DFT results

When Mg2TcO4 (Imma, #74) is calculated with HSE06, the highest magnetic moment on any atom is 1.72 μ_B, the saturation magnetization is 0.00 T and the energy gain of the FM state over the most stable alternative spin configuration is -45 meV per magnetic atom.
We ran r2SCAN on Mn5Co10Sn2Sb3 (C2/m, #12) and found that its highest magnetic moment on any atom is 3.50 μ_B, its saturation magnetization is 1.23 T, its abs(P(EF)) is 92 % and its energy gain of the FM state over the most stable alternative spin configuration is 91 meV per magnetic atom.
When NaMn2As2 (P4/nmm) is calculated with r2SCAN, the highest magnetic moment on any atom is 3.85 μ_B, the saturation magnetization is 0.00 T, the abs(P(EF)) is 0.0 % and the energy gain of the FM state over the most stable alternative spin configuration is -207 meV per magnetic atom.
We ran r2SCAN on GdPt5B2 (Cmc21, #36) (remark: the magnetic order is undecided) and found that its highest magnetic moment on any atom is 6.99 μ_B, its saturation magnetization is 0.00 T, its abs(P(EF)) is 0.0 % and its energy gain of the FM state over the most stable alternative spin configuration is -2 meV per magnetic atom.
When EuIn2 (P-3m1, #164) is calculated with PBE, the highest magnetic moment on any atom is 6.89 μ_B, the saturation magnetization is 0.99 T, the abs(P(EF)) is 20 % and the energy gain of the FM state over the most stable alternative spin configuration is 13 meV per magnetic atom.
We ran PBE on KFeSiO4 (P63) and found that its highest magnetic moment on any atom is 3.56 μ_B, its saturation magnetization is 0.00 T and its energy gain of the FM state over the most stable alternative spin configuration is -26 meV per magnetic atom.
When Sr3Cr2O8 (R-3m, #166) is calculated with PBE, the highest magnetic moment on any atom is 0.72 μ_B, the saturation magnetization is 0.13 T, the abs(P(EF)) is 100 % and the energy gain of the FM state over the most stable alternative spin configuration is 10 meV per magnetic atom. In the lab, Sr3Cr2O8 (monoclinic, orbitally ordered, C2/c) shows a saturation moment per atom of 0.1515 μB (single crystal, in a saturating field, 1.5 K, pulsed high-field magnetisation).
We ran PBE on TmYbPt6B2 (P4mm, #99) (remark: 4f moments left out) and found that its highest magnetic moment on any atom is 0.24 μ_B, its saturation magnetization is 0.02 T, its abs(P(EF)) is 53 % and its energy gain of the FM state over the most stable alternative spin configuration is 0.0 meV per magnetic atom.
We ran r2SCAN on LiCrH2 (P4/mmm) and found that its highest magnetic moment on any atom is 2.62 μ_B, its saturation magnetization is 0.00 T, its abs(P(EF)) is 0.0 % and its energy gain of the FM state over the most stable alternative spin configuration is -243 meV per magnetic atom.
When Sc6FeSb2 (P-62m, #189) is calculated with r2SCAN, the highest magnetic moment on any atom is 2.38 μ_B, the saturation magnetization is 0.05 T and the abs(P(EF)) is 56 %.
When Mn4WN5 (P63/mmc, #194) is calculated with r2SCAN, the highest magnetic moment on any atom is 3.66 μ_B, the saturation magnetization is 0.00 T, the abs(P(EF)) is 0.0 % and the energy gain of the FM state over the most stable alternative spin configuration is -132 meV per magnetic atom.
When RbCrZrF7 (Cmcm, #63) is calculated with r2SCAN+U (remark: the magnetic order is undecided), the highest magnetic moment on any atom is 3.16 μ_B, the saturation magnetization is 0.00 T and the energy gain of the FM state over the most stable alternative spin configuration is 0.0 meV per magnetic atom.